DFT results

Formula	Space group	Case	observed	Theory	Remark	Highest zone-center phonon frequency [cm-1]
ordered Si$_{0.5}$Ge$_{0.5}$	P3m1	biaxial ε$_∥$ = +1.6%, (0001) plane	Si0.5Ge0.5 (diamond-type random alloy, Fd-3m): highest zone-centre phonon = 490 cm⁻¹ (film, 300 K, Raman scattering)	PBEsol	without LO-TO splitting	467
antimony telluride (Sb$_2$Te$_3$)	R-3m	+4.5% [11-20] uniaxial strain	unstrained Sb2Te3 (rhombohedral layered tetradymite type, R-3m): highest zone-centre phonon = 165.3 cm⁻¹ (single crystal, 300 K, Raman spectroscopy)	PBE+D3	without LO-TO splitting	162